DFT results

fluorite CdF2 (Fm-3m) by HSE06@PBE -> theoretical direct gap Eg,dir 5.501 eV [expt.: smallest direct gap = 8.4 eV]